{"compound": "K8Cr4UO18(NO3)2", "space_group": "P-1", "method": "r²SCAN", "static dielectric constant": 7.0}
{"compound": "K2AgSb", "space_group": "Cmcm", "method": "r²SCAN+rVV10", "static dielectric constant": 10.4}
{"compound": "ScInF6", "space_group": "R-3", "method": "r²SCAN", "static dielectric constant": 6.3}
{"compound": "TlF", "space_group": "Pmmn", "method": "r²SCAN+rVV10", "static dielectric constant": 13.2}
{"compound": "TiGeO4", "space_group": "P21212", "method": "GGA-PBEsol", "static dielectric constant": 31.4}
{"compound": "Na2TiO3", "space_group": "C2/m", "method": "r²SCAN", "static dielectric constant": 43.5}
{"compound": "K3(CO3)F", "space_group": "R-3c", "method": "r²SCAN", "static dielectric constant": 6.2}
{"compound": "PbLaLuS4", "space_group": "Pnma", "method": "GGA-PBEsol", "static dielectric constant": 24.4}
{"compound": "Na2AgAlP2", "space_group": "Ibam", "method": "r²SCAN", "static dielectric constant": 14.1}
{"compound": "NaMgBO3", "space_group": "C2/c", "method": "GGA-PBEsol", "static dielectric constant": 8.5}
{"compound": "CaAs2O6", "space_group": "P-31m", "method": "r²SCAN+rVV10", "static dielectric constant": 9.6}
{"compound": "defect chalcopyrite ZnGa2Se4", "space_group": "I-4", "method": "r²SCAN+rVV10", "static dielectric constant": 9.8}
{"compound": "SnS2", "space_group": "R-3m", "lab value": "SnS2 (P-3m1): static permittivity = 17.8 (in the basal plane)", "method": "r²SCAN+rVV10", "static dielectric constant": 13.1}
{"compound": "KAuS", "space_group": "Cmcm", "method": "r²SCAN+rVV10", "static dielectric constant": 8.2}
{"compound": "AuOCl", "space_group": "P21/c", "method": "r²SCAN+D4", "static dielectric constant": 7.4}
{"compound": "ZnSb2", "space_group": "Pna21", "method": "r²SCAN+rVV10", "static dielectric constant": 13.5}
{"compound": "LuSbO4", "space_group": "C2/c", "method": "r²SCAN", "static dielectric constant": 14.0}
{"compound": "gamma-CuBr", "lab value": "static permittivity = 7.9 (295 K)", "method": "r²SCAN+rVV10", "static dielectric constant": 7.0}
{"compound": "NaBrCl2", "space_group": "R-3m", "method": "r²SCAN", "static dielectric constant": 8.3}
{"compound": "LaBiO2Te", "space_group": "Cmcm", "method": "r²SCAN+rVV10", "static dielectric constant": 34.6}
{"compound": "chalcopyrite InGaP2", "space_group": "I-42d", "method": "r²SCAN+rVV10", "static dielectric constant": 12.1}
{"compound": "Lu2Si2O7", "space_group": "Fd-3m", "method": "r²SCAN", "static dielectric constant": 17.2}
{"compound": "AgLuTe2", "space_group": "P-421m", "method": "r²SCAN", "static dielectric constant": 17.9}
{"compound": "Rb2HgSnSe4", "space_group": "I-42m", "method": "r²SCAN", "static dielectric constant": 9.8}
{"compound": "NaSnP", "space_group": "R3m", "method": "r²SCAN+rVV10", "static dielectric constant": 12.8}
{"compound": "Sc3IF8", "space_group": "Amm2", "method": "r²SCAN", "static dielectric constant": 7.6}
{"compound": "RbLaO2", "space_group": "R-3m", "method": "HSE06", "static dielectric constant": 19.6}
{"compound": "Sr(N3)2", "space_group": "R-3m", "lab value": "Sr(N3)2 (Fddd): static permittivity = 8.3", "method": "r²SCAN", "static dielectric constant": 8.8}
{"compound": "VO2F", "space_group": "Cc", "method": "r²SCAN", "static dielectric constant": 29.8}
{"compound": "Sc(N3)Cl2", "space_group": "P-1", "method": "r²SCAN+rVV10", "static dielectric constant": 10.4}
{"compound": "KHoTi2O6", "space_group": "Pbcm", "method": "r²SCAN", "static dielectric constant": 65.3}
{"compound": "Sn2TeI2", "space_group": "R-3m", "method": "r²SCAN+rVV10", "static dielectric constant": 91.7}